Computed values

[B3LYP] magnesite (magnesium carbonate): bulk modulus = 110 GPa [experiment: bulk modulus 112 GPa (calcite type, acoustic measurement)]
[LDA, under hydrostatic pressure] chalcopyrite copper gallium sulfide: bulk modulus = 96 GPa [experiment: bulk modulus 96 GPa (gallite, isothermal, static compression)]
[GGA-PBEsol] rock-salt AgBr (space group Fm-3m): bulk modulus = 52 GPa [experiment: bulk modulus 40.5 GPa (rock salt, single crystal, 300 K, adiabatic, from single-crystal elastic constants, ultrasonic pulse)]
[vdW-DF2] AlO(OH) (space group Pmn21): bulk modulus = 112 GPa [experiment: bulk modulus 162.9 GPa (single crystal, Brillouin scattering)]
[r2SCAN0] C15 V2Hf: bulk modulus = 119 GPa [experiment: bulk modulus 117 GPa (sound velocity)]
[PBEsol, Reuss's bound at 300 K, on the crystal relaxed again in that] hcp Mg (space group P63/mmc): bulk modulus = 34 GPa [experiment: bulk modulus 35.6 GPa (experimental value quoted from the AIP Handbook)]
[PBEsol, Reuss's bound at 300 K, on the crystal relaxed again in that] TiBe12 (space group I4/mmm): bulk modulus = 121 GPa [experiment: bulk modulus 134 GPa (298 K, adiabatic)]
[r2SCAN0, Reuss's bound, as under hydrostatic pressure] PbFeO4B (space group Pnma, no. 62): bulk modulus = 69 GPa